compound & symmetry & case & experiment & theory & calculated bandgap energy [eV] \\
\hline
Ir2Pt2Cu3 & P-1 & - & - & HISS & 0.00 \\
TaMo$_{3}$Se$_{6}$Te$_{2}$ & Cm & - & - & HISS & 0.00 \\
ScSbSe & P4/nmm & - & - & HISS & 0.00 \\
TaPbSe2 & Cmcm & - & TaPbSe2 (P-6m2): band gap = 0 eV (a metal, no gap) & r2SCAN & 0.00 \\
GaO(010) slab & Immm & 6.0 Å film & - & HISS & 3.82 \\
Ba$_{4}$Pd$_{2}$TeS & Imma & - & - & HSE06 & 0.79 \\
CaY$_{2}$Cu$_{6}$(10$\bar{1}$0) slab & P6/mmm & 18.8 Å film & - & HSE06 & 0.00 \\
Y$_{3}$Bi$_{2}$S(11$\bar{2}$0) slab & P$\bar{3}$m1 & 8.4 Å film & - & r2SCAN+SOC & 0.00 \\